Task: estimate the GGA-PBE result for ordered In0.6Ga0.4Sb (100) (C2, No. 5) (5.0 Å thick film).
Answer: work function 4.05 eV

As measured, ZnTe (F-43m) has a volume of 28.22 Å³/atom (diffraction).
Q: What does Stillinger-Weber (force field) give for zinc telluride?
A: The volume is 28.4 Å³/atom.

Q: What does GGA-PBEsol give for AgAl2Ni (11-20) (R-3m, No. 166) (5.6 Å thick film)?
A: The work function is 4.32 eV.

Q: What does GGA-PBEsol give for ordered Al0.5Ga0.5BP2 (P3m1, No. 156) (remark: doubtful)?
A: The calculated widest gap near the Fermi level is 0.347 eV and the calculated gap between filled and empty levels is 0.347 eV.

Q: What does GGA-PBEsol give for C2HfTa (R-3m, No. 166)?
A: The density of states within about 0.4 eV of the Fermi level is 0.274 states/eV per atom.

Task: estimate the GGA-PBE result for ordered InP0.6As0.4 (010) (Cm, No. 8) (8.6 Å thick film).
Answer: ionization energy 5.10 eV

Q: What does HSE06@PBE give for a V_{Te}^× center in ordered InTe0.25Se0.25S0.5 (P3m1, No. 156) (biaxially strained by -1.5% in the (0001) plane (ordered-cell indices), supercell of 32 atoms)?
A: The calculated widest gap near the Fermi level is 0.956 eV and the calculated gap between filled and empty levels is 0.956 eV.

Task: estimate the GGA-PBEsol result for an Al_{Cd} center (site 6 of 6) in Cd3SSe2 (P3m1, No. 156) (substitution level 1/18).
Answer: calculated widest gap near the Fermi level 0.560 eV and calculated gap between filled and empty levels 0.000 eV

Q: What does r²SCAN give for CsLuS2 (11-20) (R-3m, No. 166) (8.1 Å thick film)?
A: The electron affinity is 1.54 eV.

Task: estimate the GGA-PBEsol result for the (110) surface of CoNi2Cu2 (I4/mmm) (5.3 Å film).
Answer: work function 4.90 eV

Q: What does r²SCAN give for a V_{C}^× center (site 2 of 2) in C3NTi4 (R-3m, No. 166) (32-atom cell, chemical potentials of the pure elements) (remark: doubtful: it includes the strain energy of another functional's geometry)?
A: The formation energy is 1.42 eV.

Q: What does revPBE give for Co3Ge2Nb3Si (P-62m, No. 189) (remark: doubtful: the average over energy may be far from the value at the Fermi level itself, and can even change the other way)?
A: The density of states within about 0.4 eV of the Fermi level is 0.832 states/eV per atom.